| formula | space group | system | theory | remark | highest zone-center phonon frequency [cm⁻¹] | measured |
|---|---|---|---|---|---|---|
| Ag2MgZrSeS3 | Pm | - | DFT-PBEsol | without LO-TO splitting | 394 | - |
| AgSO3 | P21/m | - | SevenNet-0 (machine-learned potential) | doubtful: it relaxed to a cell whose proportions differ from the given one's by over 8%; without LO-TO splitting | 1072 | - |
| Cl | Cmce, #64 | external pressure of 6 GPa | DFT (LDA) | without LO-TO splitting | 450 | Cl (Cmce) at ambient pressure: highest zone-centre phonon 540 cm⁻¹ (15 K, Raman spectroscopy) |
| Ba₄I₄Si | C2/m, #12 | - | PET-MAD-S 1.6 (machine-learned potential) | without LO-TO splitting | 212 | - |
| Ag₄In₃SbSn₂ | P3m1, #156 | - | SevenNet-l3i5 (machine-learned potential) | without LO-TO splitting | 141 | - |
| CSn | R3m, #160 | - | DFT-PBEsol | without LO-TO splitting | 651 | - |
| C6H9N3S2 | P21 | - | rVV10 | without LO-TO splitting | 3178 | - |
| Mn5Cr | Cmmm | - | SevenNet-0 (machine-learned potential) | without LO-TO splitting | 255 | - |
| InN₄ScY₂ | Cmmm, #65 | - | PET-OMAD-S (machine-learned potential) | without LO-TO splitting | 615 | - |
| SrFe2ZrO6 | P4/mmm | - | rigid-ion Morse (force field) | without LO-TO splitting | 885 | - |
| Al₂N₂NbW₃ | P3m1, #156 | - | PET-MAD-S 1.6 (machine-learned potential) | without LO-TO splitting | 627 | - |
| rock-salt ScN | Fm-3m | - | vdW-DF | without LO-TO splitting | 260 | ScN (Fm-3m): highest zone-centre phonon 340.7 cm⁻¹ (film, spectroscopic ellipsometry) |
| As₂Cu₂Hf₂SiSn | P4̄m2, #115 | - | DFT-HSE06 | without LO-TO splitting | 329 | - |
| La₂O₆U | P3̄m1, #164 | - | DFT-PBEsol | without LO-TO splitting | 665 | - |
| Ir2Pt3Ni2 | R3m | - | MACE-MPA-0 (machine-learned potential) | without LO-TO splitting | 241 | - |
| hcp Cu | - | - | BLYP | without LO-TO splitting | 208 | - |
| BrCsGeO₆ | P312, #149 | - | AM05 | without LO-TO splitting | 661 | - |
| AuBaGa₂ | Cmcm, #63 | - | PET-OMAD-S (machine-learned potential) | without LO-TO splitting | 177 | - |
| CoHgS₂ | P6₃/mmc, #194 | - | MACE-MPA-0 (machine-learned potential) | doubtful: it relaxed to a cell whose proportions differ from the given one's by over 8%; without LO-TO splitting | 310 | - |
| CaLaSn₄ | F4̄3m, #216 | - | DFT-PBEsol | without LO-TO splitting | 162 | - |
| ScTaZr₆ | P6̄m2, #187 | - | PET-OMat-S (machine-learned potential) | without LO-TO splitting | 208 | - |
| Ge₆SSe₆Sn | R3m, #160 | - | MACE-MPA-0 (machine-learned potential) | without LO-TO splitting | 231 | - |
| Hg₅MgS₃Se₃ | P3m1, #156 | - | PET-OMat-S (machine-learned potential) | without LO-TO splitting | 334 | - |
| Hg₃SeTe₂ | I4̄m2, #119 | - | Stillinger-Weber (force field) | without LO-TO splitting | 203 | - |